Computed values

| formula | space group | system | method | result | experiment |
|---|---|---|---|---|---|
| ZrTiSi4 | C2/m | +1% biaxial strain in the (010) plane, other dimensions held | DFT-LDA | DOS near EF (about ±0.4 eV) 0.323 states/eV per atom | - |
| PbTi2SnO6 | P4/mmm | - | WC | directional harmonic mean hole mass ⟨1/mh*⟩⁻¹ 0.386 m_0 | - |
| ordered Ge0.625Si0.375 | P3m1 | ε_[1-100] = +1.2%, uniaxial | Tersoff (force field) | cell volume per atom 21.7 Å³ per atom | - |
| Pb3Ge2Si | P3m1 | - | PBE+D3(BJ) | DOS near EF (about ±0.2 eV) 0.152 states/eV per atom | - |
| BeCo2O3 | Imm2 | -1% (001) biaxial strain | SevenNet-l3i5 (machine-learned potential) | elastic strain energy 0.562 meV atom⁻¹; average in-plane stress (tensile positive) -0.873 GPa | - |
| rock-salt ZrN | Fm-3m | - | rev-vdW-DF2 | cell volume per atom 12.0 Å³ per atom | volume 11.99 Å³/atom (diffraction) |
| Sn2Pt2S7Se | P3m1 | -2.25% biaxial strain in the (0001) plane | DFT-LDA | average electron effective mass 0.39 m_0 | - |
| GeSi2O6 | C2 | +3% uniaxial strain along [100] | rigid-ion Morse (force field) | cell volume per atom 14.0 Å³ per atom | - |